At the mBJ level, Ag2SiTe3 (Cc) shows a theoretical band gap of 0.87 eV. At the r2SCAN+SOC level, Co4PdCu (P-6, no. 174) shows a density of states within about 0.2 eV of the Fermi level of 0.749 states/eV per atom, a largest spin moment on one atom of 1.952 μB and a largest orbital moment on one atom, in size of 0.077 μB. At the PET-OMat-S (machine-learned potential) level, Co2CuAl (P4/mmm, no. 123) shows an elastic constant C44 of 144.1 GPa, a Poisson's ratio (Hill average) of 0.312, a longitudinal speed of sound in a polycrystal of 5.946 km/s, a transverse speed of sound in a polycrystal of 3.108 km/s and an elastic Debye temperature of 459.9 K. At the r2SCAN+D3(BJ) level, C16H8N2 (P-1, no. 2) (under an applied pressure of 3 GPa) shows a mean electron mass of 1.52 electron masses. According to DFT (r2SCAN), CrAu4Mg3 (I4/mmm, no. 139) (remark: not the ground state) has an energy of formation of -0.47 eV per atom. At the SevenNet-l3i5 (machine-learned potential) level, CuV3O8 (C2/m, no. 12) (-1% (010) biaxial strain) shows a volume of 12.7 Å³ per atom. According to rVV10, Ge3S4Te2 (C2/m, no. 12) has a lowest optical phonon at the zone centre (negative if imaginary) of 24.58 cm⁻¹. According to PET-OMat-S (machine-learned potential), Pt7Ni4 (P-1, no. 2) (-2% (010) biaxial strain) has an energy relative to the unstrained cell of 10.83 meV/atom and a mean in-plane stress, positive in tension of -6.147 GPa. At the MS-B86bl level, H2Zn2O3 (P-3m1, no. 164) (remark: doubtful: it includes the strain energy of another functional's geometry) shows an energy of formation of -1.00 eV per atom. At the DFT (r2SCAN) level, Ga3Al2P4As (R3m, no. 160) (+1.5% (0001) biaxial strain) (remark: doubtful) shows a mean electron mass of 0.36 electron masses. According to DFT (PBEsol), niobium (Fd-3m, no. 227) has a volume of 18.2 Å³ per atom. Experiment gives Nb (Im-3m) a volume of 17.98 Å³/atom (diffraction). According to hybrid DFT (HSE06), CaVS3 (Cmc2_1, no. 36) has a net moment of 0.20 μB per atom. According to DFT (r2SCAN), InGaAlP3 (P3m1) (on the lattice of InGaAlAs3) has a lowest optical phonon at the zone centre (negative if imaginary) of 70.90 cm⁻¹. According to hybrid DFT (HSE06), FrK2NbO4 (I-42m, no. 121) ([110]–[001] shear strain: +4.5%) has a mean electron mass of 0.51 electron masses. At the AK13 level, Au2ZnSnS4 (I-42m, no. 121) shows a median energy of the optical transitions of 3.884 eV. At the TM level, BaSrPCl (R3m, no. 160) shows a volume of 31.9 Å³ per atom. According to DFT (PBEsol), HfVCr2N2 (Amm2, no. 38) has a density of states within about 0.2 eV of the Fermi level of 0.944 states/eV per atom, a spin polarisation near the Fermi level of 6.48 % and a largest spin moment on one atom of 0.596 μB. According to MACE-MPA-0 (machine-learned potential), 1T-tin diselenide (P-3m1, no. 164) (remark: doubtful: it includes the strain energy of another functional's geometry) has an energy relative to the P21/c structure of -51.52 meV/atom. At the DFT-LDA level, Ni2CuIn5 (Imm2, no. 44) shows an energy of formation of 0.04 eV per atom. According to SevenNet-0 (machine-learned potential), Pb2Cd3SeTe4 (Immm) has a lowest optical phonon at the zone centre (negative if imaginary) of -46.40 cm⁻¹. At the rev-vdW-DF2 level, HfZrTaNbSn2 (Aem2, no. 39) (remark: doubtful: it includes the strain energy of another functional's geometry) shows an energy relative to the C2 order of 0.405 meV/atom. At the rVV10 level, C8H7BrO2 (P-1, no. 2) (under an applied pressure of 6 GPa) shows a mean electron mass of 4.09 electron masses. At the DFT (PBEsol) level, MnPt3 (P4/mmm) (remark: not the ground state) shows a density of 18.34 g/cm³, a mean distance to the nearest neighbour of 2.674 Å, a lattice constant a of 2.763 Å, a lattice constant c of 7.592 Å and a mean distance from the Mn site to its 12 nearest neighbours of 2.684 Å. According to PET-OMat-S (machine-learned potential), Ba2TaMoO6 (Fm-3m, no. 225) (under an applied pressure of 10 GPa) has a volume of 13.6 Å³ per atom. At the r2SCAN+D3(BJ) level, C10H10Br4N2Pt (C2/m, no. 12) shows a mean electron mass of 2.97 electron masses. At the rVV10 level, C16H4F6P2O2 (P-1, no. 2) shows a volume of 11.8 Å³ per atom. According to PET-MAD-S 1.6 (machine-learned potential), TiAuGa (P-6m2, no. 187) (remark: doubtful: it relaxed to a cell whose proportions differ from the given one's by over 8%) has an elastic constant C44 of 60.43 GPa, a highest zone-centre vibration of the computed cell of 240.4 cm⁻¹, a Poisson's ratio (Hill average) of 0.330, a longitudinal speed of sound in a polycrystal of 4.336 km/s, a transverse speed of sound in a polycrystal of 2.182 km/s and an elastic Debye temperature of 284.4 K. At the DFT (PBEsol) level, CeAu2Ga2 (I4/mmm, no. 139) (keeping the CeAu2Si2 lattice) (remark: doubtful) shows a net moment of 0.11 μB per atom. At the DFT-LDA level, MnCr3Te4 (P-42m, no. 111) (remark: without LO-TO splitting) shows a top optical phonon of 280 cm⁻¹. According to hybrid DFT (HSE06), Y3Mn2In3 (P-62m, no. 189) has a density of states within about 0.2 eV of the Fermi level of 0.523 states/eV per atom, a spin polarisation near the Fermi level of -12.62 % and a largest spin moment on one atom of 4.527 μB. According to DFT-LDA, yttrium chloride (Pmmn, no. 59) has a median energy of the optical transitions of 7.875 eV. At the DFT-LDA level, LaPb2BiO6 (R-3, no. 148) shows a mean electron mass of 0.50 electron masses.